With WC, we obtain for intermetallic TaNbCo6 (space group P4/mmm, tetragonal) a near-Fermi-level density of states (DOS, window half-width ≈ 0.2 eV) of 1.017 states/eV per atom.

With DFT (LDA), we obtain for intermetallic MnPtAgSn (space group F-43m, cubic) (in the unit cell of MnPtAgGe) a near-Fermi-level density of states (DOS, window half-width ≈ 0.2 eV) of 0.341 states/eV per atom, a Fermi velocity averaged over the Fermi surface of 6.496 10⁵ m/s, a spin polarisation of the electronic states near the Fermi level of -1.71 % and a maximum local spin moment of 3.400 Bohr magnetons.

With DFT (LDA), we obtain for intermetallic Mo6AlGa (space group Pm-3, cubic) a near-Fermi-level density of states (DOS, window half-width ≈ 0.2 eV) of 0.422 states/eV per atom.

Calculations on C15 TaV2 (space group Fd-3m, cubic) ((001) plane strained biaxially by -4.5%) with DFT-PBEsol yield a near-Fermi-level density of states (DOS, window half-width ≈ 0.2 eV) of 1.040 states/eV per atom, an E(ε) − E(0) of 53.79 meV atom⁻¹ and a direction-averaged in-plane stress σip (positive for tension) of -14.99 GPa.

With WC, we obtain for intermetallic CoAg2Cu (space group P-6m2, hexagonal) ((0001) plane strained biaxially by -0.5%) a near-Fermi-level density of states (DOS, window half-width ≈ 0.2 eV) of 0.779 states/eV per atom, a Fermi velocity averaged over the Fermi surface of 4.209 10⁵ m/s, a spin polarisation of the electronic states near the Fermi level of -59.87 % and a maximum local spin moment of 1.892 Bohr magnetons.

With MS2, we obtain for TaW2Ge3Si3 (space group I4mm, tetragonal) a near-Fermi-level density of states (DOS, window half-width ≈ 0.2 eV) of 0.232 states/eV per atom.

With DFT-PBE, we obtain for intermetallic Mn2HgPb (space group P4/mmm, tetragonal) (remark: not the ground state) a near-Fermi-level density of states (DOS, window half-width ≈ 0.2 eV) of 0.953 states/eV per atom, a Fermi velocity averaged over the Fermi surface of 3.257 10⁵ m/s, a spin polarisation of the electronic states near the Fermi level of -59.16 % and a maximum local spin moment of 3.836 Bohr magnetons.

Calculations on PtPd3Ge2Si2 (space group Pm) (at 6 GPa) with DFT (LDA) yield a near-Fermi-level density of states (DOS, window half-width ≈ 0.2 eV) of 0.239 states/eV per atom.

Experimentally, Ge (Fd-3m) has a shear modulus of 55.3 GPa. Experimentally, Ge (cubic, Fd-3m) has a Young's modulus of 130.3 GPa (298 K). With DFT (r2SCAN), we obtain for simple cubic germanium (space group Pm-3m, cubic) a near-Fermi-level density of states (DOS, window half-width ≈ 0.2 eV) of 0.442 states/eV per atom, a Fermi velocity averaged over the Fermi surface of 14.61 10⁵ m/s, a Hill shear modulus of 29.87 GPa, a Young's modulus (Voigt–Reuss–Hill average) of 79.66 GPa, a C11 of 164.2 GPa and a C12 of 37.39 GPa.

Calculations on δ-TiH2 (space group Fm-3m) with PBEsol+SOC yield a near-Fermi-level density of states (DOS, window half-width ≈ 0.2 eV) of 0.563 states/eV per atom and a Fermi velocity averaged over the Fermi surface of 1.912 10⁵ m/s.

In the lab, Ni0.5Pt0.5 (alloy, Fm-3m) shows an ordered moment of 0.28 μB (for Ni, magnetic diffuse neutron scattering). Calculations on L10 NiPt with DFT-PBE yield a near-Fermi-level density of states (DOS, window half-width ≈ 0.2 eV) of 1.473 states/eV per atom, a Fermi velocity averaged over the Fermi surface of 3.271 10⁵ m/s, a spin polarisation of the electronic states near the Fermi level of -52.83 %, a maximum local spin moment of 0.711 Bohr magnetons, a free-carrier plasma energy averaged over all directions of 6.907 eV and a free-carrier plasma energy in the ab plane of 7.043 eV.

Calculations on intermetallic BaIn2Al2 (space group Imm2, orthorhombic) with DFT-PBE yield a near-Fermi-level density of states (DOS, window half-width ≈ 0.2 eV) of 0.267 states/eV per atom.

With DFT-PBEsol, we obtain for HfNb2TiSi4 (space group R3m) a near-Fermi-level density of states (DOS, window half-width ≈ 0.2 eV) of 0.626 states/eV per atom.

With PW91, we obtain for intermetallic NiMn (space group R-3m, rhombohedral) a near-Fermi-level density of states (DOS, window half-width ≈ 0.2 eV) of 1.571 states/eV per atom and a Fermi velocity averaged over the Fermi surface of 2.912 10⁵ m/s.

With DFT-PBEsol, we obtain for BaPd2PAs (space group P4mm, tetragonal) (applied [001]–[100] shear of +4.5%) a near-Fermi-level density of states (DOS, window half-width ≈ 0.2 eV) of 0.392 states/eV per atom, an E(ε) − E(0) of 3.758 meV atom⁻¹ and a tangential stress of 1.342 GPa.

With DFT-PBE, we obtain for CuInCr2Se6 (copper indium chromium selenide) (space group R3, rhombohedral) a near-Fermi-level density of states (DOS, window half-width ≈ 0.2 eV) of 0.399 states/eV per atom, a spin polarisation of the electronic states near the Fermi level of 55.12 % and a maximum local spin moment of 2.581 Bohr magnetons.